* AuAl [Cmmm, orthorhombic]: r2SCAN unit cell dimension a 4.464 Å, b-axis length 5.407 Å, c-axis length 2.811 Å, theoretical density 10.96 g/cm3, mean nearest-neighbor separation 2.638 Å, d_min(Au–any atom) 2.638 Å; vs measured: AuAl (distorted MnP (B31) type, P21/m): density = 11 g/cm³ (X-ray density, Guinier X-ray diffraction)
* KNaLi2Se2 [P4mm]: PBE low-frequency dielectric constant 12.2
* In₃GaSe₃S [P3m1, trigonal]: PBE+D3(BJ) computed direct gap E_g,dir 0.401 eV
* fluorite-type nickel disilicide, biaxially strained by -0.8% in the (110) plane: PBE density of states within about 0.2 eV of the Fermi energy 0.302 states/eV per atom, average electron speed at the Fermi level 6.753 10⁵ m/s, E(ε) − E(0) 1.107 meV per atom, ⟨σ_∥⟩ (tension positive) -1.731 GPa
* ordered In₀.₅Ga₀.₅Bi [P-4m2, tetragonal]: PBEsol unit cell dimension a 4.784 Å, c-axis length 4.793 Å, theoretical density 9.122 g/cm3, mean nearest-neighbor separation 3.063 Å
* Ge8SSe3Te4 [Pm]: rev-vdW-DF2 computed energy gap 0.35 eV
* Ir₃CuAl₁₂ [Pmm2, orthorhombic], pressure: 10 GPa: r2SCAN computed energy gap 0.00 eV
* HfFe₅Sn₂Ge₂ [Cm, monoclinic], biaxially strained by +1% in the (100) plane: PBE unit cell dimension a 9.075 Å, b-axis length 5.432 Å, c-axis length 7.241 Å, theoretical density 8.460 g/cm3, mean nearest-neighbor separation 2.566 Å, shortest bond length from Ge to its first coordination sphere 2.534 Å
* FeNiB₂ [Pmn2₁, orthorhombic], biaxially strained by +1% in the (001) plane: LDA d_max from B to its first coordination shell 2.179 Å, relative change in the (001) interplanar spacing -0.803 %
* cubic cesium lead bromide: CHGNet 0.3.0 (machine-learned potential) energy difference ΔE with respect to the Pnma phase 19.55 meV per atom
* Zn5SSe2Te2 [R3m]: PBE computed direct gap E_g,dir 0.374 eV
* AgCd [P4/mmm]: r2SCAN (remark: doubtful: it relaxed to a cell whose proportions differ from the given one's by over 8%) volume per atom 18.8 A^3/atom; vs measured: AgCd (Pm-3m): volume = 18.46 Å³/atom (diffraction)
* ordered In₀.₅Al₀.₅N [P3m1, trigonal], +0.75% [0001] uniaxial strain: PBEsol E(ε) − E(0) 0.596 meV per atom, uniaxial normal stress (compression negative) 2.128 GPa
* Ba₂SrSn₃O₉ [P4/mmm, tetragonal]: SevenNet-0 (machine-learned potential) (remark: without LO-TO splitting) ω_max(Γ) 691 1/cm
* ordered Cd₀.₈Mg₀.₂Te [Imm2, orthorhombic]: MACE-MPA-0 (machine-learned potential) volume per atom 36.4 A^3/atom
* Pb₂HfSnO₆ [Fm-3m, cubic]: PBEsol (remark: doubtful) orientationally averaged effective hole mass (harmonic average) 0.776 m₀